First-principles data

At the HSE06@PBE level, the magnesium zinc oxide Mg5Zn2O7 (space group C2/m) (+4.5% uniaxial strain along [010]) shows a calculated band gap of 4.9 eV.
According to LDA, the molybdenum phosphide MoP2 (space group Cmc21) (+4.5% shear strain between [100] and [010]) has a calculated band gap of 0.0 eV. In the lab, unstrained MoP2 (orthorhombic Cmc21) shows a band gap of 0 eV (metallic, no gap).
According to HSE06@PBE, Cs2AgBiCl6 double perovskite (space group Fm-3m) (-1.2% biaxial strain in the (111) plane) has a calculated band gap of 2.8 eV. As measured, unstrained Cs2AgBiCl6 (cubic double perovskite, Fm-3m) has a band gap of 2.77 eV (powder, optical absorption).
According to HSE06, the zirconium tin sulfide ZrSn2S6 (space group P-3m1) has a calculated band gap of 1.8 eV.